1. rhombohedral Zr₂Ti₂C₃ (space group No. 166): r2SCAN (remark: the magnetic order is undecided) net magnetic moment 0.0 μB per atom
2. monoclinic Sr₂FeWO₆ (space group No. 14): r2SCAN volume 12 Å³ per atom [experiment: volume = 12.57 Å³/atom (diffraction)]
3. rhombohedral ErBiO₃ (space group No. 161): r2SCAN+rVV10 formation energy -2.6 eV per atom
4. monoclinic Na₂In₂SiS₆ (space group No. 9): r2SCAN shear modulus 11 GPa, Young's modulus 28 GPa
5. orthorhombic Y₂Rh₂In (space group No. 71), (013) surface: r2SCAN surface energy 1.3 J/m²
6. L21 ScCo₂Ge, (110) surface: r2SCAN surface energy 1.7 J/m²
7. cubic antiperovskite Ca₃PN: HSE06 net magnetic moment 0.0 μB per atom
8. antifluorite Na₂O, (111) surface: RPBE (remark: on (111), next to Na and O) energy of H2's fragments side by side in RPBE -0.58 eV